DFT results

HSE06 gives Al2AuPtCa in P4/nmm, no. 129 a density of states within about 0.4 eV of the Fermi level of 0.432 states/eV per atom.

mTASK gives Co3Ir3WTa in Amm2, no. 38 a net magnetic moment of 0.39 μB/atom.

PBEsol predicts that a (110)-oriented surface of GaInPd2 in P4/mmm, no. 123 (10.9 Å film) has a work function of 4.62 eV.

r2SCAN+D3(BJ)+SOC predicts that ZnCuRhHf in F-43m, no. 216 has a density of states within about 0.4 eV of the Fermi level of 0.582 states/eV per atom.

MACE-MPA-0 (machine-learned potential) predicts that the (100) surface of Fe4Ni5 in I4/mmm (11.3 Å film) has a surface energy of 2.67 J/m2.

HSE06 predicts that a neutral missing Se atom (site 2 of 3) in Nb2PdSe6 in C2/m, no. 12 (27-atom cell) has a density of states within about 0.4 eV of the Fermi level of 0.163 states/eV per atom.

PBEsol gives a Fe substitutional on Co in ZnCoIr in I4mm, no. 107 (1 in 9) a density of states within about 0.4 eV of the Fermi level of 0.992 states/eV per atom, a spin polarisation near the Fermi level of -5.54 %, a net spin moment of the cell of 11.95 μB and a largest spin moment on one atom of 2.192 μB.

mBEEF gives a S substitutional on O (next to 2 Cr and 1 Ta) in Cr2TaZrO8 in Cmmm, no. 65 (1 in 16) a density of states within about 0.4 eV of the Fermi level of 0.192 states/eV per atom, a spin polarisation near the Fermi level of 99.87 %, a net spin moment of the cell of 10 μB and a largest spin moment on one atom of 2.734 μB.

PBEsol predicts that a neutral Pu vacancy in Pu2O2S in P-3m1 (30-atom cell) has a mean outward shift of the defect site's first shell of neighbours of 0.227 Å and a largest shift of a host atom of 0.269 Å.

DD-PBE0 predicts that a Se substitutional on O in alpha-PbO2-type GeO2 (1 in 16) has a calculated widest gap near the Fermi level of 2.481 eV and a calculated gap between filled and empty levels of 2.481 eV. Measurements on undoped GeO2 (rutile, P42/mnm) find a band gap of 4.68 eV (10 K, optical absorption).

PBEsol gives In3Pd2Mg2 in C2/m, no. 12 a lowest optical phonon at the zone centre (negative if imaginary) of 49.22 cm⁻¹.

optPBE-vdW gives a Ga substitutional on Sn in Sn3PtIr2La3 in P31m, no. 157 (1 in 9) a density of states within about 0.4 eV of the Fermi level of 0.537 states/eV per atom.

PBEsol predicts that a W substitutional on Ti in GaNb6Ti in Amm2, no. 38 (1 in 4) has a density of states within about 0.4 eV of the Fermi level of 0.987 states/eV per atom.

r2SCAN+SOC gives a (110)-oriented surface of IrVNbTi in F-43m, no. 216 (13.1 Å film) a work function of 4.42 eV.

HSE12s predicts that PtSmSi in I41md, no. 109 has a density of states within about 0.2 eV of the Fermi level of 0.536 states/eV per atom, a spin polarisation near the Fermi level of 11.42 % and a largest spin moment on one atom of 5.109 μB.

r2SCAN predicts that a (11-20)-oriented surface of AlGaSe3 in R3c, no. 161 (9.7 Å film) (remark: doubtful: the cells may differ in a second way, such as a distortion that only some of them made, so their differences needn't come from the stated change) has an ionization energy of 6.05 eV.

r2SCAN+SOC predicts that Mo3VTa2 in R-3m, no. 166 has a volume of 16.4 Å³/atom.

PET-MAD-S 1.6 (machine-learned potential) predicts that Pt2ThB2C in I4/mmm, no. 139 has a formation energy of -0.75 eV/atom.

HSE06 predicts that neutral O in an interstitial position in NaRbSe in P4/nmm, no. 129 (24-atom cell, from the pure elements) (remark: doubtful: it includes the strain energy of another functional's geometry) has a formation energy of -0.81 eV.

HSE06+D3(BJ) predicts that Sn2V2S5Se3 in Pm, no. 6 has a largest spin moment on one atom of 1.407 μB.

PBEsol predicts that SmOF in R-3m has a net magnetic moment of 1.67 μB/atom.

PET-OMat-S (machine-learned potential) gives MgZn7S4Se4 in P3m1 a bulk modulus of 60 GPa.

HLE17 gives a (100)-oriented surface of Zn2BeSSe2 in Imm2, no. 44 (7.6 Å film) an electron affinity of 4.10 eV.

GFN1-xTB (tight binding) gives W3Se5S in Cm, no. 8 (remark: doubtful: it relaxed to a cell whose proportions differ from the given one's by over 8%) a bulk modulus of 56 GPa.

optB88-vdW gives a Ge substitutional on Sb in ZnSr2Sb2 in Ibam, no. 72 (1 in 12) (remark: doubtful: it includes the strain energy of another functional's geometry) a substitution energy of 1.25 eV.

r2SCAN predicts that a La substitutional on Sr in In3CuSr in I4mm, no. 107 (1 in 5) has a density of states within about 0.4 eV of the Fermi level of 0.372 states/eV per atom.

PBEsol predicts that a (11-20)-oriented surface of Ni5PtCo in R3m, no. 160 (5.1 Å film) has a surface energy of 2.47 J/m2.

r2SCAN gives a (100)-oriented surface of AlZn2Au2 in Cmc21, no. 36 (8.7 Å film) (remark: doubtful) a density of states within about 0.2 eV of the Fermi level of 0.332 states/eV per atom.

PBEsol predicts that GaAlZnSiAs4 in I-4, no. 82 has a formation energy of -0.27 eV/atom.

HSE06 predicts that GaPt3La2Si4 in P-4m2, no. 115 has a density of states within about 0.4 eV of the Fermi level of 0.266 states/eV per atom.

HSEsol predicts that the (101) surface of VSn2 in I4/mcm (4.1 Å film) (remark: doubtful: it includes the strain energy of another functional's geometry) has a surface energy of 0.94 J/m2.

HISS predicts that Zn5Rh6B in Immm, no. 71 has a density of states within about 0.4 eV of the Fermi level of 0.304 states/eV per atom.